HSE predicts that CsNa2BN2 in I4/mmm, tetragonal has a calculated band gap of 3.55 eV.
When MgSc2Se4 (Fd-3m) is measured, the band gap is 2.3 eV (powder, optical absorption). GW (G0W0 from r²SCAN) gives spinel MgSc2Se4 a calculated band gap of 2.59 eV.
HSE gives LuB6 in Pm-3m, cubic a calculated band gap of 0.00 eV.
HSE predicts that La3Ge in I4/mmm, tetragonal has a calculated band gap of 0.00 eV.
r²SCANh gives HfSSe in P3m1, trigonal (under an applied pressure of 0.5 GPa) a calculated band gap of 1.16 eV.
GGA-PBEsol predicts that KZn2AlS4 in I-42m, tetragonal has a calculated band gap of 1.67 eV.
DSH predicts that K2AcYSe4 in P2/m has a calculated band gap of 3.77 eV.
GW (G0W0 from r²SCAN) predicts that Cd2Hg4Se3S3 in P1, triclinic has a calculated band gap of 0.39 eV.
PBEsol0 predicts that Na4AuCl3 in Pm-3m, cubic has a calculated band gap of 4.82 eV.
HISS+SOC predicts that rock-salt RaSe in Fm-3m has a calculated band gap of 3.12 eV.
r²SCAN predicts that Nb6Cu3Ag in Amm2, orthorhombic (-2.25% (010) biaxial strain) has a calculated band gap of 0.00 eV.
GGA-PBEsol gives ScNi2In in Immm, orthorhombic a calculated band gap of 0.00 eV.
SCAN gives CaCu2O3 in Pmmn, orthorhombic a calculated band gap of 0.00 eV.
HSE predicts that DyMn2GeSi in I4mm, tetragonal has a calculated band gap of 0.00 eV.
GGA-PBEsol predicts that NbW3Si8 in Pmmm, orthorhombic has a calculated band gap of 0.00 eV.
HSE06+D3(BJ) gives HfTiSe2Te2 in P2/m (+1% uniaxial strain along [010]) a calculated band gap of 0.00 eV.
AM05 gives Rb4I3BrF4 in Amm2, orthorhombic a calculated band gap of 1.67 eV.
HISS gives HfTi2Au in P4/mmm, tetragonal (keeping the HfZr2Au lattice) a calculated band gap of 0.00 eV.
HSE predicts that Sc2ZnAl in Cmmm, orthorhombic has a calculated band gap of 0.00 eV.
mBEEF gives Sr2Zn3Al4Si in P-4m2, tetragonal a calculated band gap of 0.00 eV.
GGA-PBEsol gives K2GeH6 in P-3m1, trigonal a calculated band gap of 0.38 eV.
evGW@r²SCAN predicts that Ga2AlPSb2 in Imm2 (on the lattice of Ga2AlPAs2) has a calculated band gap of 1.18 eV.
HSE03 gives In2GeS in R-3m, rhombohedral a calculated band gap of 0.00 eV.
HISS gives MgHg2MnTe4 in P-4m2, tetragonal (remark: not the ground state) a calculated band gap of 1.36 eV.
M06-SX predicts that ordered Ga0.625Al0.375As in Amm2, orthorhombic has a calculated band gap of 1.95 eV.
r²SCAN gives Pd3In in Pm-3m, cubic (+2% axial strain in the [001] direction) a calculated band gap of 0.00 eV.
MS-PBEl gives RbCuS in I4/mmm (started as I-4m2) a calculated band gap of 2.03 eV.
PBEsol0 gives Cs4CuAg3Po4 in I-42m a calculated band gap of 1.53 eV.
HSEsol gives Ta5Fe in P4/mmm, tetragonal (+2.4% (100) biaxial strain) a calculated band gap of 0.00 eV.
SG4 gives Zr2CuZn6 in P6/mmm, hexagonal (keeping the Zr2AgZn6 lattice) a calculated band gap of 0.00 eV.
r²SCAN gives Au2AgSn2 in P-3m1, trigonal (keeping the Pd2AgSn2 lattice) a calculated band gap of 0.00 eV.
HSE gives ordered InAs0.25P0.75 in Cm, monoclinic a calculated band gap of 1.14 eV.